First-principles data

BePdF6 [P-1] by r2SCAN meta-GGA -> density 4.02 g/cm³, energy above competing phases 34 meV/atom, cohesive energy 3.78 eV/atom
W2Mo2B3 [Imm2] by r2SCAN meta-GGA -> density 12.27 g/cm³, energy above competing phases 96 meV/atom, cohesive energy 6.86 eV/atom, states at Fermi level 0.33 per eV per atom
thallium gallium tin selenide TlGaSnSe4 [#23] by r2SCAN meta-GGA -> calculated band gap 2.03 eV; vs lab value: TlGaSnSe4 (cubic, Pa-3): band gap 1.84 eV
GdVB4 [Cmmm] by r2SCAN meta-GGA -> shear modulus 195 GPa, Young's modulus 446 GPa
LuYBr3 [C2/m] by HSE06 hybrid DFT -> calculated least direct gap 1.35 eV
K2Cd3Te4 [P42/mcm] by r²SCAN+rVV10 -> volume 34.4 Å³/atom
Ta4N5 [I4/m] by DFT (PBE) -> net magnetic moment 0.00 μB/atom
lithium cadmium silicide Li2CdSi [#216] by r2SCAN meta-GGA -> volume 16.0 Å³/atom
SnRu2O2Cl4 [#12] by r2SCAN meta-GGA -> formation energy -0.83 eV/atom
MnSbS2Cl [#62] by r²SCAN+rVV10 -> spin polarisation of a current along its best direction 0.0 %, largest altermagnetic splitting 0.00 eV, mean altermagnetic splitting 0.000 eV
MgBeSi2N4 [#31] by r2SCAN meta-GGA -> volume 9.4 Å³/atom
K2TlFe3O6 [P1] by HSE06 hybrid DFT -> calculated band gap 3.87 eV
manganese oxide MnO [#136] by r²SCAN+U -> volume 13.9 Å³/atom; vs lab value: MnO (Fm-3m): volume 10.96 Å³/atom (diffraction)
AgMn3CrSe5 [R3m] by r2SCAN meta-GGA (remark: the magnetic order is undecided) -> net magnetic moment 0.80 μB/atom
Hf-Rh-Au-Sn compound Hf6Rh3Au4Sn7 [#146] by r2SCAN meta-GGA -> formation energy -0.60 eV/atom
vanadium rhenium boride VRe5B3 [#21] by r2SCAN meta-GGA -> shear modulus 186 GPa, Young's modulus 479 GPa
Ho-Rh-Sn compound HoRhSn [#189] by DFT (PBE) -> density 10.18 g/cm³, energy above competing phases -97 meV/atom, states at Fermi level 0.66 per eV per atom
magnesium chromium antimonide MgCrSb [#129] by r²SCAN+rVV10 -> formation energy -0.28 eV/atom
aluminum chromium sulfide Al2Cr4S7 [#1] by r2SCAN meta-GGA -> largest atomic moment 3.35 μB, magnetisation 0.00 T, size of the spin polarisation at Fermi level 0.0 %, lead of parallel spins over the best other order -65 meV per magnetic atom
NaGe2N3 [Imm2] by DD-r²SCANH with spin-orbit coupling -> excess of the least direct gap over the band gap by DD-r2SCANH 0.23 eV
Si5H8Cl4 [I-4] by r²SCAN+D4 -> net magnetic moment 0.00 μB/atom
manganese platinum fluoride MnPtF6 [#225] by r²SCAN+U -> largest atomic moment 4.12 μB, magnetisation 0.00 T, lead of parallel spins over the best other order -21.1 meV per magnetic atom
Sr3Fe2SiO8 [Pmc21], double counting: following, kelvin: 600 by PBEsol+DMFT at 600 K -> magnetic ions' share of the states at the poorer edge of the gap by DMFT, taken as 0 if there is no gap or a wide band sets it 40 %
Ni3TeO6 [#146] by r2SCAN meta-GGA -> density 6.42 g/cm³, energy above competing phases -35 meV/atom, cohesive energy 4.50 eV/atom